Simulation summary

## Ga₅AlN₆ [#156], (0001) in-plane biaxial strain of +2.4%
DFT (PBE) results
average volume per atom: 12.1 A^3/atom

## AuSn₂Sb₂ [#21]
PET-OMat-S (machine-learned potential) results
average volume per atom: 26.8 A^3/atom

## Sc₆CdB₂Sb [#123]
DFT (PBE) results
density of states within about 0.2 eV of the Fermi energy: 0.731 states/eV per atom

## Mg₇Hf [#225]
MACE-MPA-0 (machine-learned potential) results
remark: without LO-TO splitting
maximum zone-center phonon frequency (no LO-TO splitting): 236 cm^-1

## NbNO₅ [#129]
DFT (PBEsol) results
Voigt–Reuss–Hill shear modulus: 74.92 GPa
VRH-averaged elastic modulus E: 193.4 GPa
C11: 408.9 GPa
C12: 81.91 GPa
C13: 78.51 GPa
C33: 186.0 GPa

## Nb₇Co₆ [#166], uniaxially strained by +0.5% along [0001]
MS2 results
calculated energy band gap: 0.00 eV

## LaSnAlTiO₆ [#216]
DFT (PBEsol) results
remark: without LO-TO splitting
maximum zone-center phonon frequency (no LO-TO splitting): 804 cm^-1

## Ba₂Mn₂Sb₂O [#194], under biaxial strain of +2% in the (0001) plane, other dimensions fixed
DFT (PBEsol) results
remark: doubtful
density of states within about 0.4 eV of the Fermi energy: 0.449 states/eV per atom

## InAl₂As₃ [#44]
DFT (PBE) results
lattice constant a: 4.151 Å
lattice parameter b: 12.45 Å
lattice parameter c: 5.875 Å
density: 4.306 g/cm3
mean nearest-neighbor separation: 2.505 Å

## MoWS2Se2 [P3m1]
DFT-LDA results
remark: doubtful: it includes the strain energy of another functional's geometry
enthalpy of formation: -0.86 eV/atom

## VSn₃S₇Se [#156]
PBE+D3(BJ) results
magnetization M: 0.09 Bohr magnetons per atom

## Cs₃Ni₂F₇ [#139]
r2SCAN meta-GGA results
maximum local spin moment: 1.740 μ_B

## BaPbTi₂O₆ [#25]
MACE-MPA-0 (machine-learned potential) results
remark: doubtful: it relaxed to a cell whose proportions differ from the given one's by over 8%
average volume per atom: 13.9 A^3/atom

## wurtzite BeO [P63mc]
SevenNet-0 (machine-learned potential) results
average volume per atom: 7.0 A^3/atom
experimental value: volume = 6.90 Å³/atom (diffraction)

## LaYGeI2, sheet, +1.5% biaxial strain in its plane
PW91+SOC results
calculated direct band gap: 0.596 eV

## YRe2SiC [Cmcm], +2% biaxial strain in the (001) plane
DFT (PBE) results
distance from Re to its farthest first-shell neighbor: 1.957 Å
out-of-plane strain ε⊥ for the (001) orientation: -1.943 %

## Zn₃Se₂S [#36]
HSE06@PBE results
calculated direct band gap: 2.672 eV

## w-indium mononitride, (0001) in-plane biaxial strain of +1%
SevenNet-l3i5 (machine-learned potential) results
E(ε) − E(0): 2.289 meV atom⁻¹
mean in-plane stress (negative in compression): 2.245 GPa

## In₃PSb₂ [#119], (001) in-plane biaxial strain of +0.5%
rSCAN results
calculated energy band gap: 0.00 eV

## In4NAs3 [Cmmm]
PET-OMAD-S (machine-learned potential) results
enthalpy of formation: 0.17 eV/atom

## Pd₂NiGe₂Si [#115], (001) in-plane biaxial strain of -3.6%
SevenNet-l3i5 (machine-learned potential) results
remark: doubtful: it relaxed to a cell whose proportions differ from the given one's by over 8%
E(ε) − E(0): 10.41 meV atom⁻¹
mean in-plane stress (negative in compression): -2.674 GPa

## TiNb₂CN₂ [#156], uniaxially strained by +1.2% along [11-20]
SevenNet-l3i5 (machine-learned potential) results
average volume per atom: 10.7 A^3/atom

## MnSiO₃ (manganese(II) metasilicate) [#15]
r2SCAN meta-GGA results
magnetization M: 0.00 Bohr magnetons per atom

## PbSnNb₂O₆ [#123]
DFT (PBEsol) results
density: 7.714 g/cm3
mean nearest-neighbor separation: 2.179 Å
lattice constant a: 4.031 Å
lattice parameter c: 8.050 Å
Nb-site bond length averaged over the 6 nearest neighbours: 2.015 Å